GGA-PBE run on cubic Be4N4Si (P-43m) finished: computed band gap = 3.20 eV
HSE run on CuGaSeS (I212121) finished: computed band gap = 1.76 eV; vs experimental value: CuGaSeS (I-42d): optical gap 1.92 eV (temperature not clearly stated, probably 77 K, absorption)
r2SCAN+U run on orthorhombic O3Rb2V (Cmcm) finished: computed band gap = 1.22 eV
HSE run on beta-Al2TiO5 (Cmcm) finished: computed band gap = 4.75 eV
r²SCAN run on hexagonal BeHfSi (P63/mmc) finished: computed band gap = 0.00 eV
HSE run on RbErS2 (R-3m) (remark: 4f levels left out) finished: computed band gap = 3.14 eV
r²SCAN run on trigonal F6Na2Ti (P-3m1) finished: computed band gap = 5.37 eV
GGA-PBEsol run on Na4Al3Si3O12(O2) (C2) finished: computed band gap = 0.22 eV
HSEsol run on tetragonal AlLiSiTe4 (I-4) finished: computed band gap = 2.11 eV
GW (G0W0 from HSE06) run on tetragonal Li2MgO4Ti (I-4m2) finished: computed band gap = 4.48 eV
an optimally tuned hybrid with spin-orbit coupling run on hexagonal Li2Te (P63/mmc) finished: computed band gap = 3.31 eV
HSE run on orthorhombic CrSbSe3 (Pnma) finished: computed band gap = 1.24 eV; vs experimental value: band gap 0.7 eV (polycrystal, resistivity against temperature)
r²SCAN run on hexagonal CuLaNi4 (P-6m2) finished: computed band gap = 0.00 eV; vs experimental value: CuLaNi4 (Haucke compound, P6/mmm): band gap 0 eV (a metal, no gap)
HSE run on orthorhombic AuCl (Ibam) finished: computed band gap = 3.15 eV
HSE run on cubic BiO6Rb2Ta (Fm-3m) finished: computed band gap = 1.76 eV
DD-RSH-CAM with spin-orbit coupling run on hexagonal AsBaNa (P63/mmc) finished: computed band gap = 1.20 eV